DFT results

Compound  Space group  Case  Theory  Remark  Volume [Å³ per atom]  expt.
KYSe2  P-3m1, No. 164  -  DFT-PBEsol  -  28.5  -
W2SnS5Te  Cm, No. 8  -  rVV10  -  22.5  -
Co4CuAgAl2  Cmmm, No. 65  (001) in-plane biaxial strain of +4.5%  EAM (force field)  -  14.2  -
Rh2CuSi  P4/mmm, No. 123  -  MACE-MPA-0 (machine-learned potential)  -  13.1  -
Bi4Sb2S3  P-3m1, No. 164  -  r²SCAN+D3(BJ)  -  28.4  -
LaV2CoIr  Cmcm, No. 63  -  DFT (r2SCAN)  -  17.6  -
ScGaTe3  Cmc21, No. 36  -  rVV10  -  32.0  -
BaCaLa2Ir  P4/mmm, No. 123  -  DFT (r2SCAN)  -  38.6  -
1T-HfS2  P-3m1, No. 164  pressure: 3 GPa  rev-vdW-DF2  -  20.6  -
Ca4TeO3  Pm-3m, No. 221  -  MS1  -  20.2  -
IrO2  P42/mnm  -  DFT (r2SCAN)  -  10.6  volume 10.68 Å³/atom (diffraction)
YNiGe2  Amm2, No. 38  -  vdW-DF3-opt1  -  19.7  -
TlSe-type In0.5Ga0.5Te  -  (110) in-plane biaxial strain of +2%  vdW-DF3-opt1  -  29.9  -
half-Heusler ZrRhBi  -  -  DFT (LDA)  -  21.3  -
Zn5S2SeTe2  R3m, No. 160  -  DFT (r2SCAN)  -  23.7  -
delafossite ScCuO2  R-3m, No. 166  -  DFT-PBEsol  -  12.6  volume 12.75 Å³/atom (diffraction)
ZrNiCuSi2  I-4m2, No. 119  -  MACE-MPA-0 (machine-learned potential)  -  14.0  -
Al2S3  C2/m, No. 12  -  rVV10  -  22.7  -
Ca4TeSI2  P2/m, No. 10  -  PET-OMat-S (machine-learned potential)  -  30.7  -
TiSe  P-6m2, No. 187  -  hybrid DFT (HSE06)  -  16.7  TiSe (P63/mmc): volume 17.06 Å³/atom (diffraction)
TiAu5  Cmmm, No. 65  pressure: 10 GPa  HSEsol  -  15.9  -
MgZn2O3  I4/mmm  at 3 GPa  DFT-PBEsol  -  9.5  -
Zn2TiSnO6  R3, No. 146  -  DFT-PBEsol  -  10.8  -
PSe2S3F  P1  -  BEEF-vdW  doubtful: it relaxed to a cell whose proportions differ from the given one's by over 8%  28.7  -
MgZn2Te3  Imm2, No. 44  -  PET-OMAD-S+D3(BJ) (machine-learned potential)  -  28.6  -
Sn3Pb2Si3  P3m1  -  DFT-PBEsol  -  30.1  -
InAl3N2As2  Cm, No. 8  -  DFT (LDA)  -  16.3  -
KNaMg2Bi2  P4mm, No. 99  -  AM05  -  31.3  -
TaP  I41md  -1.6% biaxial strain in the (001) plane  MACE-MPA-0 (machine-learned potential)  -  15.2  -
Li2AcBSe2S2  Fmm2, No. 42  -  DFT-PBEsol  -  19.7  -
Al4AsO3  I4/mmm, No. 139  -  HISS  -  13.4  -
ScIn2N3  P3m1  -2% biaxial strain in the (0001) plane  DFT (r2SCAN)  -  14.9  -